Computed values

hafnia (HfO2) in P42/nmc / revPBE / computed band gap 4.75 eV; vs observed: HfO2 (phase not stated): band gap 5.6 eV (approximate, gate dielectric)
CoNiCu2Al6 in P3m1 / PET-OMat-S (machine-learned potential) / elastic constant C44 74.33 GPa
GaAl4P3As2 in R3m / PBEsol / computed band gap 0.97 eV
SnSSe in P2/m, 2D form, 1L / PBE+D3(BJ) / computed smallest direct gap 0.962 eV
HfZrTiN3 in C2 / PBE / density of states within about 0.4 eV of the Fermi level 0.404 states/eV per atom
InBi in P4/nmm, (001) surface, 20.1 Å film / PBE / mean distance to the nearest neighbour 3.127 Å / distance between the film's outermost nuclei 18.85 Å / shortest distance between two atoms 3.077 Å
rocksalt lithium chloride / PET-OMat-S (machine-learned potential) / energy of formation -1.96 eV/atom; vs observed: formation enthalpy -97.7 kcal/mol, or -2.12 eV/atom (single crystal, 298 K)
ordered Na1.5Li0.5O in Pn-3m / LDA / mean electron mass 0.38 m_e
Pd2GeSi in Pmc21, (010) surface, 6.3 Å film / PBE (remark: doubtful) / density of states within about 0.2 eV of the Fermi level 0.430 states/eV per atom
GaBNSb(11-20) slab in R3m, d_slab = 3.5 Å / PBEsol / mean distance to the nearest neighbour 1.730 Å / distance between the film's outermost nuclei 2.640 Å / shortest distance between two atoms 1.400 Å
ordered Rb0.5Na0.5F(110) slab in P4/mmm, d_slab = 13.2 Å / LAK / ionization energy 5.95 eV
CdHg4ZnSe6 in Cm / PBE+D3(BJ) (remark: doubtful: it includes the strain energy of another functional's geometry) / energy of formation -0.33 eV/atom
table salt (NaCl) / PBEsol / longitudinal speed of sound in a polycrystal 4.641 km/s / transverse speed of sound in a polycrystal 2.655 km/s / elastic Debye temperature 314.0 K; vs observed: longitudinal speed of sound 4.56 km/s (Voigt-Reuss-Hill average of measured elastic constants), transverse speed of sound 2.603 km/s (rock salt, 295 K, Hill average of measured single-crystal constants, ultrasonic pulse), Debye temperature 321 K (from elastic constants at 4.2 K)
ordered Cd0.4Hg0.6Se0.2Te0.8(100) slab in Imm2, d_slab = 9.1 Å / PBEsol / electron affinity 4.25 eV
aluminium selenide (Al2Se3) in Cc, (010) surface, d_slab = 10.0 Å / PBEsol+D3 (remark: doubtful: it includes the strain energy of another functional's geometry) / surface energy 0.57 J/m2
ordered Ba0.5Sr0.5Hf0.25Zr0.75O3 in P-1 / MACE-MPA-0+D3(BJ) (machine-learned potential) / volume 14.5 Å³/atom